Crystal	Symmetry	Method	Remark	Result	measured
CsAgZrSe2S	Cmcm	r2SCAN	-	computed least direct gap 0.87 eV	-
monoclinic Pr2MgPdO6	P2_1/c	HSE06	4f levels left out	computed least direct gap 3.42 eV; computed band gap with spin-orbit coupling 3.38 eV	-
FeSi-type osmium monosilicide	P2_13	HSE06	-	computed least direct gap 1.19 eV	band gap = 0.34 eV (cubic FeSi type, 300 K)
tetragonal Hf3SiO8	I-42m	HSE06	-	computed least direct gap 6.58 eV	-
antifluorite magnesium germanide	Fm-3m	r2SCAN	-	computed least direct gap 1.67 eV	smallest direct gap = 1.64 eV (antifluorite, E0 transition at k = 0, tentative assignment, electroreflectance)
orthorhombic Cr2B9P13	Amm2	HSE06	-	computed least direct gap 0.75 eV	-
triclinic Cs2LuYSi2S8	P1	HSE06	-	computed least direct gap 4.04 eV	-
trigonal PbF3	P-31c	HSE06+D3	-	computed least direct gap 4.56 eV; computed band gap with spin-orbit coupling 4.47 eV; density 5.75 g/cm³; energy above competing phases 107 meV/atom	-
full-Heusler Fe2NbAl	-	HSE06	-	computed least direct gap 1.18 eV; computed band gap with spin-orbit coupling 1.12 eV	-
cubic SrLaAlTiO6	F-43m	HSE06	-	computed least direct gap 4.46 eV; computed band gap with spin-orbit coupling 4.44 eV	-
Li2Mg2SbAs	I-42d	r2SCAN+rVV10	-	computed least direct gap 1.53 eV	-
anglesite (lead sulfate)	-	r2SCAN	-	computed least direct gap 4.94 eV	-
orthorhombic Ag2MoO4 (silver molybdate)	Fddd	HSE06	-	computed least direct gap 3.00 eV; computed band gap with spin-orbit coupling 2.98 eV	Ag2MoO4 (Fd-3m): optical gap = 3.38 eV (the highest of five samples, the lowest being 3.30 eV, at an unstated temperature, by diffuse reflectance, on a powder)
AgCuMgSiTe4	Pc	HSE06	-	computed least direct gap 1.87 eV	-
orthorhombic Cu3TaTe2Se2	Cmm2	HSEsol	-	computed least direct gap 2.48 eV; density 6.73 g/cm³; energy above competing phases 2 meV/atom	-
HgW2Se2S2	P-3m1	r2SCANh	-	computed least direct gap 1.14 eV; computed band gap with spin-orbit coupling 0.83 eV; density 8.74 g/cm³; energy above competing phases 23 meV/atom	-
orthorhombic BaPdO2	Cmcm	HSE06	-	computed least direct gap 3.75 eV; computed band gap with spin-orbit coupling 3.40 eV	-
Li3Sb(OH)6Cl2	R-3m	HSE06	-	computed least direct gap 5.03 eV	-
monoclinic Ba2TiO4 (barium orthotitanate)	P2_1/c	HSE06	-	computed least direct gap 5.87 eV	-
orthorhombic Mn2O3 (manganese(III) oxide)	Pbcn	HSE06	-	computed least direct gap 1.88 eV	Mn2O3 (ζ, perovskite, P-1): band gap = 0.45 eV (direct)
Ca3TeO6	P21/c	HSE06	-	computed least direct gap 5.82 eV; density 4.40 g/cm³; energy above competing phases 16 meV/atom	-
orthorhombic ordered W0.5Mo0.5Te2	Pmmn	HSE06	-	computed least direct gap 1.29 eV	-
KBa2PCl2	P63/mmc	HSE06	-	computed least direct gap 2.07 eV; computed band gap with spin-orbit coupling 2.06 eV	-
LiBa2Sr2AgSc2HfO8Te2	I-4m2	HSE06	-	computed least direct gap 2.97 eV; computed band gap with spin-orbit coupling 2.70 eV	-
rhombohedral Sr3Po2Br2	R-3m	HSE06	-	computed least direct gap 2.92 eV	-
BiGaF8	C2/m	HSE06	-	computed least direct gap 4.87 eV	-
monoclinic LiAgAuTaO4	P2/c	HSE06	-	computed least direct gap 2.49 eV; computed band gap with spin-orbit coupling 2.37 eV; density 8.86 g/cm³; energy above competing phases 24 meV/atom	-
tetragonal GaSi2P3	P4/m	HSE06	-	computed least direct gap 1.11 eV	-
cubic Th3Pt3Sb4	I-43d	HSE06	-	computed least direct gap 1.43 eV	-
Ni3V2O8	P21/c	r2SCAN+U	-	computed least direct gap 2.92 eV	Ni3V2O8 (Kagome staircase, commensurate antiferromagnetic state, Cmce): band gap = 2.35 eV (single crystal, 1.6 K, optical absorption)
monoclinic Ga(SO4)F	C2/c	HSE06	-	computed least direct gap 6.65 eV	-
cubic Mg2RuH6	Fm-3m	HSE06	-	computed least direct gap 4.54 eV; computed band gap with spin-orbit coupling 4.47 eV	-